First-principles data

optB86b-vdW gives SbS2 (C2/m) (-0.5% biaxial strain in the (001) plane) an energy relative to the unstrained cell of 0.363 meV/atom and a mean in-plane stress, positive in tension of -0.464 GPa.

r²SCAN+rVV10 gives AuCoSr₄ (P4/mmm, No. 123) an energy of formation of 0.00 eV/atom.

r²SCANh predicts that chalcopyrite InAgSe₂ (I4̄2d, No. 122) (+1% biaxial strain in the (110) plane) has a volume of 28.2 Å³/atom. As measured, unstrained InAgSe2 (I-42d) has a volume of 27.27 Å³/atom (diffraction).

r²SCAN+rVV10 gives SnO (Pmn2₁, No. 31) a calculated smallest direct gap of 2.354 eV. Experiment gives SnO (P4/nmm) a smallest direct gap of 2.27 eV.